Simulation summary

## V_O near the a-SiO2/β-Ga2O3(-201) interface, 1.2 Å into the β-Ga2O3 from interface 2, at a site bonded to 3 Ga + 1 Si
HSE results
remark: one site in one model; a metastable level; this method missed its lab check
vertical level above valence band of β-Ga2O3 (charge +1 to 0): 4.34 eV
E(q = 0, geometry of q = +1) − E(q = 0, relaxed geometry): 1.51 eV
vertical level above valence band of β-Ga2O3 (charge 0 to +1): 1.07 eV
E(q = +1, geometry of q = 0) − E(q = +1, relaxed geometry): 1.76 eV
ΔQ (+1/0): 8.6 amu^½ Å

## the gas-phase insertion SiHCl3 + SiHCl → SiHCl2SiHCl2
CCSD(T)//ωB97X-D3(BJ) results
remark: the same calculation in ωB97M-V missed its lab check on activation energies
enthalpy of the singlet transition state relative to the separated reactants at 298 K: 15.9 kJ mol⁻¹

## amorphous ternary oxide containing indium and zinc in a mole ratio of 1 to 2, O atom (bonded to 2 In and 2 Zn; 2.85 Å from the defect) at interstitial H (charge +1; as a hydroxyl; nearest metals Zn at 2.4 Å, Zn at 2.5 Å, In at 2.7 Å, In at 2.7 Å and Zn at 3.0 Å)
LAK on r2SCAN geometries results
remark: such values missed their lab check; a learned potential made the glass
¹⁷O quadrupole coupling C_Q (eQV_zz/h): 2.46 MHz

## acid hydrolysis of the Mo–O bond in the MoO3 cluster model MoO2(OH)-OMoO2OH by aqueous H3O⁺, 6 additional explicit water molecules, 1 M etchant, hydrolysis
PBE0-D3(BJ)/SMD//B3LYP-D4 results
remark: this method missed its lab check; the change with temperature is unreliable; the metal has fewer neighbors than in many solids, so may react far more easily than its film; the metal may hold too few waters; ωB97M-V's barriers on metals are below measured ones; forms with a further bridge, which can be much lower, were left out
base-10 logarithm of the per-bond Eyring rate in s⁻¹ at 80 °C and an etchant concentration of 1 mol L⁻¹: 3.4
base-10 logarithm of the per-bond Eyring rate in s⁻¹ at 160 °C and an etchant concentration of 1 mol L⁻¹: 3.2

## the reaction Ni(iPr-dad)2* → Ni(CH3CH(CH3)NCHCHNC(CH3)CH3)(iPr-dad)* + H* on Ni/Si-terminated NiSi(111) precovered with 3.9 I per nm², 1.54 nm² cell, iPr-dad: 1,4-diisopropyl-1,4-diazabutadiene
harmonic transition-state theory on RPBE//rev-vdW-DF2 results
remark: any barrier to entering the layer is left out; may be too fast, as any rise to the separated fragments isn't counted
log₁₀ of the reaction probability per gas-surface collision at 300 °C, without blocking by the layer: -28.1

## amorphous mixed oxide of indium, gallium and zinc in the atomic proportions 3:2:1, Zn atom (neighbours O at 1.86, 1.89 and 1.97 Å; nearest metal In at 3.06 Å; 2.17 Å from the defect) at an O vacancy with one H 3.4 Å away (charge 0; as H on metal; the missing O was bonded to 2 In and 2 Ga; the metals nearest to the vacant site are Ga at 1.9 Å, In at 2.0 Å, Zn at 2.2 Å, Ga at 2.9 Å and Zn at 3.7 Å)
HSE06 on r2SCAN geometries results
remark: a learned potential made the glass; this form is never the stable one in HSE06
s contribution to the local spin moment in the PAW sphere: 0.006 electrons
atomic p spin population (PAW sphere): 0.009 electrons
d-projected spin population within the atomic PAW sphere: 0.004 electrons

## 4H-SiC, substitutional Cl impurity at the C site next to a substitutional Sc impurity at the Si site, 4H polytype, charge 0, Cs symmetry, atom: the defect's Cl, with 3 Si and 1 Sc as neighbours
r²SCAN results
highest local vibrational mode (LVM) frequency with only this atom allowed to move: 308 cm^-1
second-highest vibrational wavenumber from the single-atom partial Hessian (all other atoms frozen): 285 cm^-1
lowest vibrational wavenumber from the single-atom partial Hessian (all other atoms frozen): 251 cm^-1
ω_E (stiffest axis, all other atoms clamped, 96-site cell, 1 k-point): 305 cm^-1

## cubic Y2O3, substitutional Sn impurity at the Y site, Y site type: 6 × O at mean 2.28 Å, spin polarization 0 μB at q = +1 and 1 μB at q = 0
DD-r2SCAN results
remark: one charge is never the lowest (negative U); the host also self-traps holes; such barriers missed their lab check, and real ones can be far lower
classical hole trapping barrier from configuration-coordinate potential energy curves, defect charge 0 before capture: 1.94 eV

## gaseous GeMe3(CF3), name: trimethyl(trifluoromethyl)germane
binary-encounter-Bethe (BEB) theory on Hartree-Fock orbitals with an ωB97M-V threshold results
remark: this method missed its lab check; its ionization threshold is unsure
maximum total EI cross section: 15.4 Å²

## BaF2(111), reaction Ba(CO)* + CO(g) → Ba(CO)2* at a top Ba atom (originally bonded to 7 F), lateral cell area of 1.48 nm²
RPBE//r2SCAN+rVV10 results
remark: not checked against measurements; a state may be metastable
reaction energy of the ligand uptake step: 0.25 eV

## zinc-blende GaAs, substitutional O impurity at the As site next to a Ga vacancy, total spin moment of 2 μB in the 0 charge state and 1 μB in the -1 charge state
HSE results
ΔQ (0/-1): 3.55 amu^½ Å
maximum atomic displacement between charge states 0 and -1: 0.20 Å

## gaseous HfF4(NH3), name: amminetetrafluorohafnium
G0W0@ωB97X-D3(BJ)//ωB97X-D3(BJ) results
remark: not checked against measurements
ionisation energy of occupied level 1, counted from the highest, degenerate levels grouped: 13.4 eV
ionisation energy of occupied level 2, counted from the highest, degenerate levels grouped: 14.1 eV
ionisation energy of occupied level 3, counted from the highest, degenerate levels grouped: 14.6 eV
ionisation energy of occupied level 4, counted from the highest, degenerate levels grouped: 15.2 eV
ionisation energy of occupied level 5, counted from the highest, degenerate levels grouped: 15.7 eV
ionisation energy of occupied level 6, counted from the highest, degenerate levels grouped: 15.7 eV

## NiGe (Pnma), isotypic with MnP, axes chosen so that b < a < c
GGA-PBEsol results
a: 5.313 Å
unit-cell parameter b: 3.452 Å
c-axis length: 5.728 Å
measured: a = 5.4, b = 3.45, c = 5.85 Å (powder, X-ray diffraction, on the paper's own axes)

## MnCl2(10-14), reaction Mn(SMe2)* + 2 Cl* → Mn vacancy + MnCl2(SMe2)(g) at a top Mn atom (originally bonded to 5 Cl), lateral cell area of 1.58 nm²
rev-vdW-DF2//r2SCAN+rVV10 results
remark: not checked against measurements
energy to desorb the etch product: 2.34 eV

## amorphous In-Ga-Zn oxide (In:Ga:Zn = 1:1:4), Zn atom (bonded to 4 O; 3.98 Å from the defect) at interstitial H (charge +1; as a hydroxyl; nearest metals Zn at 2.3 Å, Ga at 2.4 Å, Zn at 2.5 Å, Ga at 2.6 Å and Zn at 3.1 Å)
LAK on r2SCAN geometries results
remark: such values missed their lab check; a learned potential made the glass; includes a lasting rearrangement of the glass
nuclear quadrupole coupling constant C_Q of ⁶⁷Zn: 14.6 MHz

## otherwise H-covered Ge(001)-2×1, reaction CH2CH(CH3)2* → H* + CH2C(CH3)2(g) (β-hydride elimination; the group's β H atom goes to the Ge atom that bore the alkyl) at the two atoms of one dimer (Ge-CH2CH(CH3)2 and Ge-H), 2.56 nm² cell
rev-vdW-DF2//r2SCAN+rVV10 results
remark: not checked against measurements
activation energy barrier (E_a): 2.69 eV
reverse activation energy from the adsorbed products: 1.64 eV